Calculated properties

PBEsol predicts that HfW2N3 [#11] (remark: without LO-TO splitting) has a highest zone-center phonon frequency of 672 cm-1.
SevenNet-0 (machine-learned potential) gives Co3Pt4Cu5 [#156] a volume of 13 Å³/atom.
ADP (force field) predicts that body-centered cubic niobium (-3% strain applied along the [001] axis) has a volume of 18 Å³/atom. As measured, unstrained Nb (Im-3m) has a volume of 18.07 Å³/atom (diffraction).
r²SCAN predicts that copper selenophosphate [#31] (+2% strain applied along the [100] axis) has a lattice constant a of 7.828 Å, a lattice constant b of 6.611 Å, a lattice constant c of 6.357 Å, a density of 5.426 g/cm³, a mean distance to the nearest neighbour of 2.318 Å and a shortest distance from P to its first shell of neighbours of 2.261 Å. Measurements on Cu3PSe4 (Pmn21) find a = 7.685, b = 6.656, c = 6.377 Å (diffraction, on the paper's own axes).
PBEsol predicts that rhombohedral Bi [R-3m] has a volume of 34 Å³/atom. As measured, it has a volume of 34.99 Å³/atom (4 K, diffraction).
MACE-MPA-0 (machine-learned potential) gives PbHg2SeTe2 [#139] a bulk modulus of 31 GPa.
OFR2 predicts that Pt5Li [P4/mmm] has a density of states within about 0.2 eV of the Fermi level of 1.340 states/eV per atom.
r²SCAN predicts that HfZrGeO6 [#107] has a density of 7.855 g/cm³, a mean distance to the nearest neighbour of 2.142 Å, a lattice constant a of 3.520 Å, a lattice constant c of 14.96 Å and a mean distance from the Ge site to its 8 nearest neighbours of 2.122 Å.
r²SCAN predicts that TiTa2Mo5 [#139] (-0.8% strain applied along the [110] axis) has a lattice constant a of 6.364 Å, a lattice constant c of 6.386 Å, a density of 11.42 g/cm³, a mean distance to the nearest neighbour of 2.747 Å, a shortest distance from Mo to its first shell of neighbours of 2.747 Å and a longest distance from Mo to its first shell of neighbours of 2.771 Å.
MACE-MPA-0 (machine-learned potential) gives Au4NiCd [#123] a formation energy of 0.0 eV/atom.
PET-OMat-S (machine-learned potential) gives Cr5Ir [#123] ((100) in-plane biaxial strain of -2%) an energy relative to the unstrained cell of 12.78 meV/atom and a mean in-plane stress, positive in tension of -8.559 GPa.
HSE06 predicts that Zn2AuGaSe4 [#121] has a theoretical band gap of 1.3 eV.
r²SCAN predicts that ScGaN2 [#156] (P = 3 GPa) has a lattice constant a of 3.355 Å, a lattice constant c of 5.226 Å, a density of 4.650 g/cm³ and a mean distance to the nearest neighbour of 1.979 Å.
r2SCAN0 gives tetragonal potassium niobate (+1.8% [110]/[001] shear strain) a theoretical band gap of 4.4 eV.
optB86b-vdW gives K2TiN2 [P-3m1] (+1.2% biaxial strain in the (0001) plane) a density of states within about 0.2 eV of the Fermi level of 0.475 states/eV per atom.
r²SCAN predicts that Ti7C2N5 [#12] (P = 8 GPa) has a longest distance from N to its first shell of neighbours of 2.137 Å and a change in volume of -2.633 %.